DFT results

A15 Ta3Au (space group Pm-3n) | PBE | electronic DOS in a window of about ±0.2 eV centered on the Fermi energy: 1.449 states/eV per atom
ZrMoN2 (space group Pmm2) | LDA | electronic DOS in a window of about ±0.2 eV centered on the Fermi energy: 0.114 states/eV per atom
MnTe (manganese(II) telluride) (space group P6_3/mmc), +1.5% (11-20) biaxial strain, out-of-plane dimension fixed | LDA | electronic DOS in a window of about ±0.2 eV centered on the Fermi energy: 0.452 states/eV per atom | Fermi velocity averaged over the Fermi surface: 2.893 10⁵ m/s | maximum spin magnetic moment on a single atom: 3.592 Bohr magnetons; vs experimental value: unstrained MnTe (hexagonal NiAs type, P63/mmc): ordered moment 4.8 μB (for Mn, neutron diffraction)
NbAs2 (niobium diarsenide) (space group I4/mmm) | PBE | electronic DOS in a window of about ±0.2 eV centered on the Fermi energy: 0.495 states/eV per atom | Fermi velocity averaged over the Fermi surface: 7.891 10⁵ m/s
TaWC (space group C2/m), (001) biaxial strain, ε = -3.6% | LDA | electronic DOS in a window of about ±0.2 eV centered on the Fermi energy: 0.329 states/eV per atom
IrRhPt6 (space group P-6m2), -2.4% biaxial strain in the (0001) plane | PBEsol | electronic DOS in a window of about ±0.2 eV centered on the Fermi energy: 1.613 states/eV per atom | E(ε) − E(0): 29.09 meV/atom | avg. in-plane stress (+ = tension): -14.55 GPa
ScVAlAs (space group Pm), +2.25% shear deformation between [100] and [010] | PBE | electronic DOS in a window of about ±0.2 eV centered on the Fermi energy: 0.481 states/eV per atom
GeSn2C3 (space group P3m1) | LDA | electronic DOS in a window of about ±0.2 eV centered on the Fermi energy: 0.203 states/eV per atom
YPdC2 (space group Amm2) | PBE | electronic DOS in a window of about ±0.2 eV centered on the Fermi energy: 0.339 states/eV per atom | Fermi velocity averaged over the Fermi surface: 3.493 10⁵ m/s
ordered CdSe0.5Te0.5 (space group R-3m) | PBEsol | electronic DOS in a window of about ±0.2 eV centered on the Fermi energy: 0.318 states/eV per atom | Fermi velocity averaged over the Fermi surface: 4.765 10⁵ m/s
TaWS2Te2, 2D sheet | r2SCAN | electronic DOS in a window of about ±0.2 eV centered on the Fermi energy: 0.522 states/eV per atom
YNb3C3 (space group P-6m2) | WC | electronic DOS in a window of about ±0.2 eV centered on the Fermi energy: 0.758 states/eV per atom
CaIn2C2 (space group P2/m), on the lattice of CaGa2C2 | LDA | electronic DOS in a window of about ±0.2 eV centered on the Fermi energy: 0.336 states/eV per atom
MnFe4Ni5 (space group P2/m) | PBEsol | electronic DOS in a window of about ±0.2 eV centered on the Fermi energy: 0.877 states/eV per atom | spin polarization P close to the Fermi level: 12.19 % | maximum spin magnetic moment on a single atom: 2.523 Bohr magnetons
TiOBr (titanium oxybromide), 2D sheet | r2SCAN | electronic DOS in a window of about ±0.2 eV centered on the Fermi energy: 0.499 states/eV per atom
BiVO4 (BVO) (space group P-4m2), fixed BiNbO4 cell | PBE | electronic DOS in a window of about ±0.2 eV centered on the Fermi energy: 0.485 states/eV per atom | spin polarization P close to the Fermi level: 46.08 % | maximum spin magnetic moment on a single atom: 0.439 Bohr magnetons